DFT results

Sr-åkermanite (strontium magnesium disilicate) (P4̄2₁m, #113)
functional: r2SCAN+rVV10
heat of formation: -3.29 eV per atom
observed: formation enthalpy = -921.74 kcal/mol (298 K)

orthorhombic RbPSe₆ (Pca2₁, #29)
functional: B3LYP
remark: it relaxed far from the starting structure
heat of formation: -0.38 eV per atom

chalcopyrite manganese germanium diarsenide
functional: MS2
heat of formation: -0.07 eV per atom

corundum-type Co₄Nb₂O₉
functional: revPBE+D3
remark: D3 may have made this false
heat of formation: -1.47 eV per atom

FeSi-type chromium monosilicide
functional: revPBE+D3
heat of formation: -0.46 eV per atom
observed: formation enthalpy = -53.3 kJ/mol (298 K, Knudsen effusion mass spectrometry)

monoclinic AlVTe₂O₈ (P2₁/c, #14)
functional: RPBE
remark: it relaxed far from the starting structure
heat of formation: -1.67 eV per atom

akimotoite (magnesium metasilicate)
functional: optB86b-vdW
heat of formation: -2.89 eV per atom
observed: formation enthalpy = -1490 kJ/mol, or -3.0875 eV/atom (ilmenite, 298 K)

sulvanite (Cu₃VS₄)
functional: PBEsol
heat of formation: -0.63 eV per atom

tetragonal palladium(II) selenide (P4₂/mbc, #135)
functional: rev-vdW-DF2
heat of formation: -0.30 eV per atom

marcasite ruthenium diphosphide
functional: vdW-DF2
heat of formation: -0.45 eV per atom

half-Heusler MnIrSn
functional: BLYP
heat of formation: -0.16 eV per atom

galenobismutite (PbBi₂S₄)
functional: BEEF-vdW
remark: it relaxed far from the starting structure
heat of formation: -0.44 eV per atom

monoclinic Li₂WO₃(TeO₃) (P2₁/c, #14)
functional: PBEsol
heat of formation: -1.93 eV per atom

cubic Pd₂ZrSn (Fm3̄m, #225)
functional: rev-vdW-DF2
heat of formation: -0.75 eV per atom

CuAl2-type diiron boride
functional: AM05
heat of formation: -0.38 eV per atom
observed: formation enthalpy = -66.9 kJ/mol (at 298 K)

orthorhombic Rh₂Si (Pnma, #62)
functional: SCAN
heat of formation: -0.81 eV per atom

rhombohedral potassium magnesium carbonate (R3̄m, #166)
functional: HSE06+D3
heat of formation: -2.05 eV per atom

cubic Laves phase ytterbium dialuminide
functional: rev-vdW-DF2
heat of formation: -0.44 eV per atom

B2 ErAu
functional: vdW-DF-cx
heat of formation: -0.92 eV per atom

orthorhombic YNiAl₂ (Cmcm, #63)
functional: r2SCAN+D3
heat of formation: -0.68 eV per atom

NaCl-type barium telluride
functional: r2SCAN+rVV10, corrected for spin-orbit coupling
heat of formation: -2.11 eV per atom
observed: formation enthalpy = -266 kJ/mol (NaCl type (B1), 298 K)

cubic europium(II,III) sulfide (I4̄3d, #220)
functional: HSE06+D3
heat of formation: -2.13 eV per atom

rhombohedral silver tantalate (R3c, #161)
functional: r2SCAN
heat of formation: -2.24 eV per atom

FeSO4 (Pnma)
functional: HSEsol
heat of formation: -1.63 eV per atom
observed: FeSO4 (phase not stated): formation enthalpy = -928.4 kJ/mol (298 K)